Calculated properties

Formula	Space group	Method	Result	measured
Cs$_{2}$LuReH$_{6}$	Fm$\bar{3}$m, No. 225	r²SCAN+rVV10	density 7.42 g/cm^3; decomposition energy ΔE$_{d}$ (compound minus competing phases) 486 meV per atom; atomisation energy per atom 2.73 eV per atom	-
Ag3BiSe3	R3c	r²SCAN+rVV10	magnetic moment per atom 0.00 μB/atom	-
Cs$_{3}$SrTlPb$_{3}$	C2/m, No. 12	HSE06	computed E$_{g}$^dir 0.93 eV	-
ThCo$_{4}$Ni	P$\bar{6}$m2, No. 187	r2SCAN	density 10.40 g/cm^3; decomposition energy ΔE$_{d}$ (compound minus competing phases) 56 meV per atom; atomisation energy per atom 5.01 eV per atom; DOS at the Fermi level 1.04 per eV per atom	-
Cs$_{2}$Bi$_{4}$OF$_{12}$	F$\bar{4}$3m, No. 216	r²SCAN+rVV10	computed band-gap energy 4.72 eV	-
B-type Sc2O3	C2/m	HSE06	V/N 11.0 Å³ per atom	Sc2O3 (Ia-3): volume = 11.80 Å³/atom (diffraction)
V$_{4}$Mo$_{3}$Sn	Im$\bar{3}$m, No. 229	PBE	magnetic moment per atom 0.00 μB/atom	-
TaNiIr2	Cmcm	r2SCAN	density 18.42 g/cm^3; decomposition energy ΔE$_{d}$ (compound minus competing phases) 33 meV per atom; atomisation energy per atom 7.30 eV per atom; DOS at the Fermi level 0.51 per eV per atom	-
Ba$_{2}$ZnO$_{2}$I$_{2}$	C2/m, No. 12	r2SCAN	B$_{0}$ 32 GPa	-
LiF	P42/mnm	r2SCAN	heat of formation -3.13 eV per atom	LiF (Fm-3m): formation enthalpy = -616 kJ/mol (298 K)
RbAgF2	Cmcm	r2SCAN	electronic contribution to the dielectric constant from r2SCAN 2.86	-
AgTi$_{2}$S$_{4}$	C2/c, No. 15	r2SCAN	magnetic moment per atom 0.00 μB/atom	-
PNH3I3	P1	optB86b-vdW	density 3.73 g/cm^3	-
strontium bromate	Fdd2, No. 43	r2SCAN	computed band-gap energy 4.94 eV	-
ordered NiSe$_{0.5}$S$_{0.5}$	P$\bar{6}$m2, No. 187	PBE	V/N 14.5 Å³ per atom	-
Ni$_{8}$H	Fm$\bar{3}$m, No. 225	r2SCAN	magnetic moment per atom 0.60 μB/atom	-